Calculated properties

Compound	Symmetry	System	Functional	V/N [Å³/atom]	measured
HfGeTe	P4/nmm	-	r2SCAN+rVV10	21.1	volume = 21.22 Å³/atom (diffraction)
Fe2MoO6	P42/mnm, No. 136	-	r2SCAN+U	10.7	-
SrPb2SbAs	R3m, No. 160	-	rev-vdW-DF2	32.6	-
Ta3Au2	I4/mmm, No. 139	-	optB86b-vdW	17.5	-
Ni6Ga2O9	R-3, No. 148	-	r2SCAN+U	9.6	-
UCo15Ga16	Fm-3m, No. 225	ISPIN = 1	r²SCAN	12.2	-
Fe2Cr3O12	Pbcn	-	r2SCAN+U+rVV10	14.2	-
K3SbH2	P31, No. 144	-	r2SCAN+rVV10	26.2	-
Ga2Si5O13	C2/c	-	r2SCAN+rVV10	8.2	-
Cu2W4O11Te2	I4/mmm, No. 139	-	r²SCAN	16.0	-
NiIr2Ga2Ge2	P4/mmm, No. 123	-	r²SCAN	14.5	-
La2SiO4(SO4)	I-4	-	r2SCAN+rVV10	12.4	-
In5Te4Se4	P2/m, No. 10	-	r2SCAN+rVV10	31.1	-
YHf3N2	P63/mmc, No. 194	-	LDA	15.5	-
NdBi11SbOSe7	Cm, No. 8	-	r²SCAN	31.4	-
Y7H2O7F5	R3, No. 146	-	r²SCAN	13.0	-